Calculated properties

formula & symmetry & case & functional & remark & highest zone-center phonon frequency [cm-1] & experiment \\
\hline
w-BN & - & -0.75% (0001) biaxial strain & PBE & without LO-TO splitting & 1125 & unstrained BN (hexagonal, AA' stacking, P63/mmc): highest zone-centre phonon = 1366 cm⁻¹ (Raman spectroscopy) \\
GaBAsSb & Pmm2, No. 25 & - & PBEsol & without LO-TO splitting & 561 & - \\
Tl$_2$TeCl$_6$ & Fm$\bar{3}$m, No. 225 & under uniaxial strain of +2% in the [001] direction & PET-MAD-S 1.6 (machine-learned potential) & without LO-TO splitting & 302 & - \\
MoP & P6$_3$/mmc, No. 194 & +3% (0001) biaxial strain & LDA & without LO-TO splitting & 450 & unstrained MoP (P-6m2): highest zone-centre phonon = 409 cm⁻¹ (single crystal, Raman at room temperature) \\
CoPt2Ni & Cmmm & - & EAM (force field) & without LO-TO splitting & 246 & - \\
AgInSSe & Cc, No. 9 & - & PET-OMat-S (machine-learned potential) & without LO-TO splitting & 287 & - \\
HfSnS$_4$ & P$\bar{3}$m1, No. 164 & +1.2% (0001) biaxial strain & PBE+D3(BJ) & without LO-TO splitting & 345 & - \\
ScAlO$_3$ & R3c, No. 161 & - & MACE-MPA-0+D3(BJ) (machine-learned potential) & without LO-TO splitting & 718 & - \\
WCr$_7$ & P2/m, No. 10 & - & PET-OMat-S (machine-learned potential) & without LO-TO splitting & 330 & - \\
Co$_2$HfSi$_2$ & I4/mmm, No. 139 & under uniaxial strain of +2.4% in the [001] direction & LDA & without LO-TO splitting & 524 & - \\
CdZnSeTe & P3m1, No. 156 & - & Stillinger-Weber (force field) & without LO-TO splitting & 297 & - \\
γ-CuBr & - & +1.6% axial strain along [110] at fixed cross-section & PBEsol & without LO-TO splitting & 138 & unstrained CuBr (F-43m): highest zone-centre phonon = 138 cm⁻¹ (single crystal, 80 K, Raman) \\